Compound & Space group & Case & measured & Theory & Remark & Calculated band gap E$_{g}$ [eV] \\
\hline
CuAgAlFeS$_{4}$ & P2 & SL with (m, n) = (2, 2) & - & MVS & not the ground state; doubtful: so small a gap may close between the k-points & 0.1 \\
BaPbTi$_{2}$O$_{6}$ & P4mm & SL with (m, n) = (2, 2) & - & DFT-PBEsol & - & 1.6 \\
Ta$_{2}$AsP & Imm2 & SL with (m, n) = (1, 1) & - & DFT-HSE06 & - & 0.0 \\
KBaP & F-43m & - & - & DD-RSH-CAM & - & 2.1 \\
Hf$_{2}$Pd$_{2}$Ni$_{2}$ZnGa & P-4m2 & SL with (m, n) = (1, 1) & - & DFT-HSE06 & - & 0.0 \\
W$_{3}$Au & Pm-3n & - & - & HISS & - & 0.0 \\
CuInSeS & Pmm2 & SL with (m, n) = (1, 1) & CuInSeS (alloy, I-42d): band gap = 1.2 eV & PBEsol+D3(BJ) & doubtful: the gap is so narrow that the bands may be crossed or inverted & 0.1 \\
Ba$_{8}$PbGeP$_{2}$ & P4/mmm & SL with (m, n) = (2, 2) & - & HSEsol & - & 0.0 \\